DFT results

C2Cl4N3P (Cmcm, orthorhombic), under biaxial strain of +0.75% in the (010) plane; HISS; theoretical smallest direct gap 5.492 eV
Sn4Pb2STe5 (P3m1, trigonal), -3% strain applied along the [11-20] axis; GGA-PBEsol (remark: doubtful: the cells may differ in a second way, such as a distortion that only some of them made, so their differences needn't come from the stated change); theoretical band gap 0.00 eV
TaW2Cu (Fm-3m, cubic); GGA-PBEsol (remark: doubtful); mean Fermi velocity 2.480 10⁵ m/s
HfFePd6 (P4/mmm, tetragonal), under biaxial strain of -1.6% in the (001) plane; GGA-PBEsol; energy relative to the unstrained cell 6.209 meV/atom; mean in-plane stress, positive in tension -4.375 GPa
Co2PtSiGe (Amm2), at 4 GPa; v2-sregTM; net magnetic moment 0.00 μB/atom
Cs2SnClBr5 (I4mm); r2SCAN+rVV10; volume 34.2 Å³/atom
COTe (R3m); G0W0+BSE; binding energy of the lowest direct exciton 2.812 eV; energy of the lowest bright exciton 5.451 eV; refractive index at 589 nm with excitons 1.734
magnesium metagermanate (P2_1/m, monoclinic); rev-vdW-DF2; volume 12.3 Å³/atom; vs measured: MgGeO3 (C2/c): volume = 10.88 Å³/atom (293 K, diffraction)